{"formula": "cubic SnNi2U", "sg": "Fm-3m, cubic", "xc": "r²SCAN", "remark": "doubtful: a missing or small moment may come from starting with too little spin, or none", "DOS near EF (about ±0.4 eV) [states/eV per atom]": 1.393}
{"formula": "hexagonal GaTi4C2Se", "sg": "P-6m2, hexagonal", "case": "Nb replacing Ti (site 2 of 2), 1 in 16", "xc": "r²SCAN", "substitution energy E_sub [eV]": 0.28}
{"formula": "monoclinic MoMgF6", "sg": "C2/m, monoclinic", "xc": "CHGNet 0.3.0+D3(BJ) (machine-learned potential)", "mean atomic volume [Å^3/atom]": 13.2}
{"formula": "CaSnO3", "sg": "R-3", "xc": "r²SCAN0", "theoretical widest band gap in the vicinity of the Fermi level [eV]": 6.123, "theoretical E_gap (HOMO-LUMO) [eV]": 6.123, "expt.": "band gap = 4.4 eV (powder, optical absorption)"}
{"formula": "triclinic Rh5CoW6", "sg": "P1, triclinic", "xc": "r²SCAN", "average nearest-neighbor distance around Rh (CN = 12) [Å]": 2.733}
{"formula": "tetragonal AlFe2Mn", "sg": "I4/mmm, tetragonal", "case": "Sn replacing Mn, 1 in 8", "xc": "PET-OMat-S (machine-learned potential)", "substitution energy E_sub [eV]": 1.01}
{"formula": "tetragonal Sn2Pt2MnLi", "sg": "P-4m2, tetragonal", "xc": "HSE12s", "theoretical band gap Eg [eV]": 0.00}
{"formula": "monoclinic GaAl5In2Te4S4", "sg": "Cm, monoclinic", "xc": "HSE06+D3", "mean atomic volume [Å^3/atom]": 27.3}
{"formula": "orthorhombic Ag3Au(010)", "sg": "Cmcm, orthorhombic", "case": "9.9 Å film", "xc": "r²SCAN", "average nearest-neighbor distance [Å]": 2.852, "extent of the slab's atomic coordinates along the surface normal [Å]": 8.294, "minimum nearest-neighbour distance [Å]": 2.809}
{"formula": "ZrRh2Cu", "sg": "P4/mmm", "xc": "PBEsol", "DOS near EF (about ±0.4 eV) [states/eV per atom]": 0.816}
{"formula": "B2 IrSc(110)", "case": "13.5 Å film", "xc": "SCAN+rVV10", "workfunction [eV]": 4.39}
{"formula": "tetragonal MnY2MgB", "sg": "P4/mmm, tetragonal", "xc": "PBEsol", "total magnetic moment per atom [μB per atom]": 0.39}
{"formula": "monoclinic ZnMnSr2O2S2", "sg": "Cm, monoclinic", "case": "neutral missing Mn atom, 32-atom cell", "xc": "r²SCAN", "total spin moment per cell [μ_B]": 5, "maximum atom-resolved spin moment [μ_B]": 3.563}
{"formula": "chalcopyrite CdSiAs2", "case": "Pd replacing Si, 1 in 8", "xc": "r²SCAN", "a [Å]": 5.931, "cell length c [Å]": 10.95, "average of the 4 shortest interatomic distances from the doping site [Å]": 2.414, "volumetric strain based on volume per atom [%]": 0.562}
{"formula": "Ir3Co", "sg": "P-6m2", "case": "Ni substituting for Co, 1 in 9", "xc": "PBEsol", "substitution energy E_sub [eV]": 0.16}
{"formula": "monoclinic W2YLiO8", "sg": "P2/c, monoclinic", "case": "neutral W antisite on the Y site, 48-atom cell, from the pure elements", "xc": "HSE06", "remark": "doubtful: it includes the strain energy of another functional's geometry", "defect formation enthalpy ΔHf [eV]": 7.43}